orthorhombic La3Pt4Zn4 (Immm, #71) by PBEsol => volume 19.7 Å³ per atom
Ga4Al2P3Sb3 (P3m1), neutral Ga vacancy (site 2 of 4), 36-atom cell, from the pure elements by AM05 (remark: doubtful: it includes the strain energy of another functional's geometry) => formation energy 1.54 eV
RaN2 (C2/c) by r2SCAN => volume 20.2 Å³ per atom
rhombohedral ScZr4Ni5Sn5 (R3m, #160), neutral tin vacancy defect (Vac(Sn)) (site 3 of 5), 45-atom supercell, referenced to the pure elements by SOGGA11 (remark: doubtful: it includes the strain energy of another functional's geometry) => formation energy 4.37 eV
orthorhombic MnFe5Co2(010) surface (Cmm2, #35), thickness t = 5.9 Å by PBEsol (remark: doubtful: the cells may be in different spin or electronic states, so their differences needn't come from the stated change) => density of states within about 0.2 eV of the Fermi level 1.115 states/eV per atom, spin polarisation near the Fermi level -33.70 %
hexagonal HfZrAsP (P-6m2, #187), sulfur atom occupying a phosphorus lattice site (S(P)), 1/8 substitution by SG4 => density of states within about 0.4 eV of the Fermi level 0.280 states/eV per atom
Al2CO (I-42d), (110) surface, 4.7 Å film by PBEsol => surface energy 2.08 J/m²
trigonal platinum ditelluride (P-3m1, #164), sodium atom occupying a platinum lattice site (Na(Pt)), 1/9 substitution by LDA => density of states within about 0.4 eV of the Fermi level 0.461 states/eV per atom
tetragonal MnCoPdNi (P42/mmc, #131), gold atom occupying a cobalt lattice site (Au(Co)), 1/8 substitution by r2SCAN => substitution energy -0.16 eV
tetragonal MgYSc4(101) surface (P4/mmm, #123), thickness t = 9.6 Å by r2SCAN => work function 3.13 eV
tetragonal Mn4Co3Ni(110) surface (P4/mmm, #123), thickness t = 4.0 Å by MACE-MPA-0 (machine-learned potential) => surface energy 1.84 J/m²
Sc6RhAs2 (P-62m), (10-10) surface, 19.0 Å film by r2SCAN+SOC => computed band gap 0.00 eV
Sc5AlN6 (Pmmm), neutral Sc vacancy (site 3 of 3), 48-atom cell by r2SCAN (remark: doubtful: the moment doesn't fit the electron count, so bands are partly filled on this k-mesh) => net spin moment of the cell 1.22 μB, largest spin moment on one atom 0.225 μB
orthorhombic MgMo2O5 (Cmcm, #63) by HSE06 (remark: doubtful: the cell's symmetry or starting geometry may have kept it from a lower structure) => density of states within about 0.4 eV of the Fermi level 0.327 states/eV per atom
rhombohedral NiTeS2(11-20) surface (R-3m, #166), thickness t = 5.1 Å by PBEsol+DMFT => largest lasting moment of a d shell in the paramagnet 0.240 μB, largest instantaneous moment of a d shell 1.120 μB, mass enhancement of the quasiparticles 1.343
tetragonal HfZrIr4Zn2 (P4/mmm, #123), neutral zirconium vacancy defect (Vac(Zr)), 32-atom supercell, referenced to the pure elements by BEEF-vdW (remark: doubtful: it includes the strain energy of another functional's geometry) => formation energy 4.30 eV
tetragonal zirconium orthosilicate (I41/amd, #141), hydrogen atom occupying an oxygen lattice site (H(O)), 1/24 substitution by rVV10 => net spin moment of the cell 1 μB, largest spin moment on one atom 0.304 μB
tetragonal Ba2SnBi2(100) surface (P4/mbm, #127), thickness t = 21.0 Å by LDA (remark: doubtful: it includes the strain energy of another functional's geometry) => surface energy 0.53 J/m²
Ti2AlC MAX phase (P63/mmc), Pt substituting for Al, 1 in 8 by r2SCAN => density of states within about 0.4 eV of the Fermi level 0.475 states/eV per atom
tetragonal FeNi14Si (P4/mmm, #123), neutral nickel vacancy defect (Vac(Ni)) (site 4 of 5), 32-atom supercell by PBEsol => density of states within about 0.4 eV of the Fermi level 1.303 states/eV per atom, spin polarisation near the Fermi level -43.98 %, net spin moment of the cell 17.72 μB, largest spin moment on one atom 2.800 μB
hexagonal Hf3GeN2 (P63/mmc, #194), neutral hafnium self-interstitial (Hf(i)), 48-atom supercell by r2SCAN => largest shift of a host atom 1.974 Å
tetragonal YRh2Sn(100) surface (I4/mmm, #139), thickness t = 6.7 Å by r2SCAN => work function 3.67 eV
tetragonal Co3CuAl4(110) surface (P4/mmm, #123), thickness t = 6.0 Å by r2SCAN => density of states within about 0.2 eV of the Fermi level 0.691 states/eV per atom
orthorhombic ZrNbCN (Pmm2, #25), neutral niobium vacancy defect (Vac(Nb)) (next to 4 C and 2 N), 32-atom supercell, referenced to the pure elements by PBEsol => formation energy 4.60 eV
tetragonal Zr3Co2Zn (P4/mmm, #123) by AM05 => density of states within about 0.4 eV of the Fermi level 0.950 states/eV per atom
cubic CrIr3(311) surface (Pm-3m, #221), thickness t = 6.8 Å by r2SCAN => density of states within about 0.2 eV of the Fermi level 0.919 states/eV per atom, spin polarisation near the Fermi level 27.43 %, largest spin moment on one atom 3.279 μB
tetragonal Rb4GaI5(100) surface (I4, #79), thickness t = 11.2 Å by SevenNet-0+D3(BJ) (machine-learned potential) => surface energy 0.19 J/m²
rock-salt indium(II) selenide, rhenium atom occupying an indium lattice site (Re(In)), 1/16 substitution by HSE06 => density of states within about 0.4 eV of the Fermi level 0.338 states/eV per atom
orthorhombic Ti3AlC (Cmcm, #63), nitrogen atom occupying a carbon lattice site (N(C)), 1/6 substitution by r2SCAN+D3(BJ)-ATM => substitution energy -2.13 eV
orthorhombic BaSc2HfO6 (Pmc21, #26), fluorine atom occupying an oxygen lattice site (F(O)) (site 3 of 4), 4.17% F doping by PBEsol => computed widest gap near the Fermi level 3.572 eV, computed gap between filled and empty levels 0.000 eV
cubic Ti6Rh7Al16 (Fm-3m, #225), cobalt atom occupying a rhodium lattice site (Co(Rh)) (site 1 of 2), 1/7 substitution by MACE-MPA-0 (machine-learned potential) => substitution energy 0.80 eV
chalcopyrite silver aluminum diselenide, zinc atom occupying a silver lattice site (Zn(Ag)), 1/10 substitution by HSE06 => computed widest gap near the Fermi level 2.082 eV, computed gap between filled and empty levels 0.000 eV; vs observed: undoped AgAlSe2 (I-42d): band gap 2.7 eV (powder, diffuse reflectance)